Simulation summary

InAuTeSe (R3m) by revPBE => calculated band gap E_g 0.00 eV
MoWNb2Se8 (Imm2), +2% biaxial strain in the (010) plane by PBE+D3(BJ) => d_max from W to its first coordination shell 2.561 Å, strain component in the direction normal to (010) -0.765 %
WMoSSe3 (P3m1) by HSE06 => calculated minimum direct energy gap 1.500 eV
B2 CdSr by LDA (VWN) => N(E) within ~0.2 eV of E_F 0.676 states/eV per atom, mean carrier speed at the Fermi energy 5.785 10⁵ m/s
TiZrSiGe (Pm), at 9 GPa by LDA => average volume per atom 15.3 Å3/atom
La3ScGe3 (P-6m2) by PBE => average volume per atom 29.2 Å3/atom
HfSi (Cmmm) by AM05 => average volume per atom 16.9 Å3/atom; vs experiment: HfSi (Pnma): volume = 16.97 Å³/atom (diffraction)
Fe6TeSe5 (R3), at 4 GPa by r2SCAN => magnetization M 0.00 μB per atom
Ga6Co2Ho3 (Pmmn) by PBE (remark: 4f levels left out) => calculated gap between occupied and unoccupied bands at the sampled k-points (may overestimate the band gap, reported as 0 below 0.1 eV) 0.00 eV
Y4MgZnTe8 (F-43m), at 0.5 GPa by PBE => a-axis lattice constant 12.43 Å, mass per unit volume 5.066 g/cm3, average nearest-neighbor distance 2.838 Å, d_avg (Te site to first-shell neighbours) 2.936 Å
NiIrMn6 (P-6m2) by PW91 => enthalpy of formation -0.13 eV/atom
rock-salt GaN by MACE-MPA-0 (machine-learned potential) => elastic-constant Debye temperature T_D 617.8 K; vs experiment: GaN (wurtzite, P63mc): Debye temperature = 600 K
ReSTe (F-43m) by PET-OMat-S (machine-learned potential) => bulk modulus 72 GPa
inverse Heusler AlCoMn2 by MACE-MPA-0 (machine-learned potential) => average volume per atom 11.7 Å3/atom
OsNbLi2O6 (R3), -2.4% biaxial strain in the (0001) plane by PBEsol (remark: doubtful) => total energy per atom referenced to zero strain 7.643 meV atom⁻¹, mean biaxial stress (tension positive) -5.129 GPa
TaFeBa2O6 (P4/mmm) by PET-OMat-S (machine-learned potential) (remark: not the ground state; without LO-TO splitting) => top zone-centre optical mode 689 cm⁻¹